First-principles data

Q: What does r²SCAN+rVV10 give for Ho4GaSe3 (Pm-3m)?
A: The B0 is 85 GPa.

Task: estimate the r2SCAN result for the orthorhombic Rh2ZrSi (112) surface (Cmcm).
Answer: work function 4.5 eV

Q: What does r2SCAN give for tetragonal ScHfN2 (P4/mmm)?
A: The elastic shear modulus is 191 GPa and the tensile modulus is 457 GPa.

Task: estimate the HSE06 result for monoclinic Cd2Sn2Sb3P (C2).
Answer: calculated Eg (direct) 0.35 eV

Task: estimate the r2SCAN result for orthorhombic HfTiN (Pmn21).
Answer: B0 202 GPa

Task: estimate the r²SCANh result for orthorhombic Tm4Mo4O11 (Pbam).
Answer: volume per atom 12 Å³ per atom
When Tm4Mo4O11 (Pbam) is measured, the volume is 12.32 Å³/atom (293 K, diffraction).

Q: What does r²SCAN+rVV10 give for BaFeF4 (Cmc21)?
A: The elastic shear modulus is 24 GPa and the tensile modulus is 64 GPa.

Task: estimate the Boltzmann equation in the hybrid HSE06 result for tetragonal Cu2ZnO4 (I41/amd).
Answer: fractional contribution of the wave-like channel to κph at T = 300 K (BTE, HSE06 force constants) 2.12 %, max-to-min anisotropy ratio of the phonon thermal conductivity at 300 K from HSE06 BTE calculations 5.07, lowest directional lattice thermal conductivity at 300 K from the Boltzmann transport equation with HSE06 7.61 W m⁻¹ K⁻¹, mean relative phonon linewidth at 300 K (HSE06) 1.1 % and average lattice thermal conductivity at 300 K (HSE06) 28.24 W m⁻¹ K⁻¹

Task: estimate the r²SCAN+rVV10 result for monoclinic NaTaSiO5 (C2/c).
Answer: maximum acousto-optic figure of merit M2 for longitudinal waves 1.77 10⁻¹⁵ s³/kg, largest Brillouin scattering figure of merit n⁷p²/ρv 85.9 10⁻⁹ m² s/kg, mean refractive index change per unit pressure 2.29 10⁻³ per GPa and stress-optical constant C_max 6.45 per TPa

Q: What does AMSET without the carriers' screening of phonons (r²SCAN's bands fitted to HSE06's, with spin-orbit coupling) give for rhombohedral K8As2Te (R-3m) (temperature: 600, bands: hse06, carriers: electrons, doping: 19)?
A: The Seebeck coefficient calculated with AMSET at 600 K and an electron concentration of 10¹⁹ cm⁻³ is -210 μV/K, the AMSET-calculated power factor (PF) at 600 K, maximised over electron concentration is 2.1 μW/(cm K²), the peak n-type thermoelectric power factor S²σ at 600 K along the most favorable axis, from AMSET is 2.1 μW/(cm K²), the AMSET n-type PF_best/PF_worst at 600 K and the optimal doping for the best axis is 1.1 and the ZT at optimal n-type doping (T = 600 K, assumed κL) is 0.11.

Q: What does r2SCAN give for cubic La6FePb2 (Fm-3m)?
A: The total magnetic moment per atom is 0.0 Bohr magnetons per atom.

Task: estimate the r2SCAN result for the (311) surface of Al5Se8 (F-43m).
Answer: surface formation energy 0.2 J/m^2

Task: estimate the the Boltzmann equation for a metal (r²SCAN, scaled by Ziman's formula, with PBEsol's spin-orbit correction) result for cubic Hf4MoIr3 (Im-3m) (spin-orbit: if heavy).
Answer: Ziman resistivity ρe-ph at T = 77 K (r²SCAN plus SOC correction, if any) 3.05 μΩ-cm

Task: estimate the r2SCAN result for the monoclinic Ra3Al3N5 (100) surface (C2/c).
Answer: surface formation energy 0.7 J/m^2

Q: What does r²SCAN+rVV10 give for monoclinic KSnO2 (P21/c)?
A: The m*_DOS,e is 0.93 m₀, the valence-band DOS effective mass is 3.30 m₀, the minimum interband spacing to the next-higher band over near-edge electron states is 0.13 eV, the m*e along the lightest axis is 0.68 m₀, the maximum directional electron effective mass is 1.76 m₀ and the abs(Ec↑ − Ec↓) is 0.00 eV.

Task: estimate the r²SCAN+rVV10 result for the tetragonal Hg2SeS (102) surface (P-4m2).
Answer: surface formation energy 0.3 J/m^2